First-principles data

Formula & Space group & Case & Theory & Remark & Result & measured \\
\hline
GeS & - & free-standing 2D crystal & DFT-PBE & - & ionisation energy 5.12 eV & - \\
ordered Hf0.75Zr0.25O2 & Pmm2 & (100)-plane biaxial strain: +1.6%, cell clamped out of plane & DFT-PBEsol & doubtful & harmonic mean of the directional hole effective masses 1.211 m₀ & - \\
MoS2 & - & free-standing 2D crystal & DFT-PBEsol & - & ionisation energy 5.90 eV & - \\
V2S5 & Cmmm & at 1 GPa & MACE-MPA-0 (machine-learned potential) & - & cell volume per atom 21.2 Å^3/atom & - \\
CsCl-type TiRu & - & - & PET-OMat-S (machine-learned potential) & - & B_0 206 GPa & - \\
Hf2Ti3B2C3 & Cm & biaxially strained by +0.5% in the (010) plane & DFT-PBE & - & unit-cell parameter a 10.17 Å; b-axis length 4.553 Å; c 7.216 Å; ρ 7.810 g/cc; average nearest-neighbour interatomic distance 2.217 Å; minimum distance from C to its nearest neighbors 2.144 Å & - \\
GeSb2Te4 & - & free-standing 2D crystal, strained +3% along both in-plane axes & DFT-PBE & doubtful & ionisation energy 4.75 eV & - \\
c-Zr3N4 & - & - & DFT-PBEsol & doubtful & static k value 38.2 & Zr3N4 (amorphous): static permittivity = 36 (film, grown by atomic layer deposition) \\
ordered Ga0.5Al0.5N & R3m & ε_[11-20] = +1.5%, uniaxial & DFT-PBEsol & - & cell volume per atom 11.0 Å^3/atom & - \\
Rb5AgTe3 & P-62m & at the lattice parameters of K5AgTe3 & PET-OMat-S (machine-learned potential) & without LO-TO splitting & ω_max(Γ) 139 cm⁻¹ & - \\
HfO2 & Pca21 & - & GW (G0W0 from PBE) & - & computed band gap E_g 6.03 eV & HfO2 (amorphous): band gap = 5.7 eV (electron energy loss spectroscopy) \\
MnFePtNi & P4mm & biaxially strained by +1.5% in the (100) plane & MACE-MPA-0 (machine-learned potential) & - & strain energy per atom 6.244 meV atom⁻¹; average of the two in-plane principal stresses (tension taken as positive) 4.926 GPa & - \\
ferroelectric LiNbO3 & R3c & - & DFT-PBE & without LO-TO splitting & ω_max(Γ) 858 cm⁻¹ & LiNbO3 (R-3): highest zone-centre phonon = 738 cm⁻¹ (powder, Raman scattering) \\
alpha-cristobalite SiO2 & P41212 & +2% biaxial strain in the (100) plane, other dimensions held & PW91 & - & strain energy per atom 1.995 meV atom⁻¹; average of the two in-plane principal stresses (tension taken as positive) 1.151 GPa & - \\
Ni3Sn2Bi2 & Cm & ε_[100] = +1%, uniaxial & DFT-PBEsol & - & longest Ni–X distance (X = first-shell neighbor) 2.914 Å; mean strain normal to the load axis -0.265 % & - \\
ordered K0.5Na0.5Cl & R-3m & - & HSE06@PBE & - & computed band gap E_g 6.24 eV & - \\
BeZnSeTe & P3m1 & - & optB88-vdW & doubtful & minimum optical phonon frequency ω_min at the Γ point (imaginary modes negative) 59.67 cm⁻¹ & - \\
NiCoCu2In2 & P-6m2 & - & PET-OMat-S (machine-learned potential) & - & polycrystalline shear modulus in the Voigt-Reuss-Hill approximation 14.34 GPa; E_Hill 41.35 GPa; stiffness matrix element C11 155.4 GPa; stiffness matrix element C12 152.2 GPa; stiffness matrix element C13 47.82 GPa; stiffness matrix element C33 251.3 GPa & - \\
tetragonal WSi2 & - & ε_[100] = -2%, uniaxial & LAK & - & cell volume per atom 13.3 Å^3/atom & unstrained WSi2 (I4/mmm): volume = 13.48 Å³/atom (diffraction) \\
CoB & Pnma & biaxially strained by -1.6% in the (001) plane & DFT (LDA) & - & strain energy per atom 6.875 meV atom⁻¹; average of the two in-plane principal stresses (tension taken as positive) -9.545 GPa & - \\
HfTi3O8 & Cm & +6.75% shear strain between [100] and [010] & DFT-PBEsol & - & average nearest-neighbour interatomic distance 1.870 Å; minimum distance from Ti to its nearest neighbors 1.737 Å; longest Ti–X distance (X = first-shell neighbor) 2.133 Å & - \\
CsFeMnO4 & Cm & - & PBE+U & - & cell volume per atom 19.9 Å^3/atom & - \\
Mn4InAlB4 & Cmmm & spins alternating (001) planes & AM05 & doubtful: it includes the strain energy of another functional's geometry & ΔE vs. FM start -5.85 meV per Mn atom & - \\
W3TaSe6Te2 & Pmm2 & - & PBE+D3(BJ) & doubtful & electronic density of states near the Fermi level (within about 0.4 eV) 0.274 states/eV per atom & - \\